First-principles data

Mg4Ir10CoNiB4 in P4/m by GGA-PBE -> net magnetic moment μ 0.14 μB per atom
O2 Pb1 Se1 V1 in P4/mmm by GGA-PBEsol -> net magnetic moment μ 0.21 μB per atom
CrTe2, sheet, +0.8% uniaxial strain along a shortest lattice vector by DFT-LDA -> net magnetic moment μ 0.79 μB per atom
Cd2 Cr1 O4 in I4/mmm, P = 15 GPa by GGA-PBEsol -> net magnetic moment μ 0.26 μB per atom
Eu1 Mg2 Sb2 in P-3m1 by WC -> net magnetic moment μ 1.40 μB per atom; vs experimental value: saturation moment per atom 1.4 μB (trigonal CaAl2Si2-type, single crystal, in a saturating field, 1.8 K, isothermal magnetization up to 5.5 T)
VSSe in P-6m2, +1% biaxial strain in the (0001) plane by r²SCAN+rVV10 -> net magnetic moment μ 0.31 μB per atom
MoCoSi in F-43m, -3% biaxial strain in the (001) plane by r²SCAN -> net magnetic moment μ 0.30 μB per atom
Fe1 Ni3 in Fm-3m by GGA-PBE -> net magnetic moment μ 1.10 μB per atom; vs experimental value: Fe1 Ni3 (Cu3Au type, Pm-3m): saturation moment per atom 1.2 μB (ordered, approximate)